Calculated properties

crystal & space group & measured & method & K0 [GPa] \\
\hline
Cd3Cu2Y4 & P2/m & - & r2SCAN & 62 \\
Pb4Hf3TiO12 & Pc & - & r2SCAN & 130 \\
Ir2Te5 & P-1 & - & r2SCAN & 77 \\
Ni4NbP16 & C2/c & - & r2SCAN+rVV10 & 136 \\
HgAs4 & P212121 & - & r2SCAN & 35 \\
Sc20Zr7N26 & R-3m & - & r2SCAN & 216 \\
Ag3Mn & P4/mmm & - & r2SCAN & 100 \\
Ag2GeTeSe2 & Cmc21 & - & r2SCAN & 47 \\
gallium antimonate & P-421m & - & r2SCAN & 214 \\
CsAu3In6 & R-3m & - & r2SCAN & 39 \\
Sc2LuNdO6 & Pmn21 & - & r2SCAN & 178 \\
Ta2Se & P4/mmm & - & r2SCAN & 64 \\
CrVO4-type InPO4 & Cmcm & bulk modulus = 97 GPa (powder, synchrotron XRD in a diamond anvil cell) & r2SCAN & 101 \\
ScSbO4 & P21/c & - & r2SCAN & 195 \\
spinel magnesium gallate & Fd-3m & bulk modulus = 192 GPa (spinel, single crystal, 298 K, calculated from measured stiffnesses) & r2SCAN & 186 \\
Zn2AsI & Pna21 & - & r2SCAN+rVV10 & 42 \\
Zn4PtNi3 & Pmmm & - & r2SCAN & 175 \\
Al2GaLiGeAs4 & R3m & - & r2SCAN & 54 \\
Zn2BeO3 & Imm2 & - & r2SCAN & 168 \\
NbHf6N7 & R3m & - & r2SCAN & 280 \\
Co20VTa2B6 & Fm-3m & - & r2SCAN & 221 \\
Bi7Te & P-3m1 & - & r2SCAN+rVV10 & 36 \\
TaAuLi2Te4 & P-42m & - & r2SCAN & 12 \\
Rh4Ru7Li & P-6m2 & - & r2SCAN & 239 \\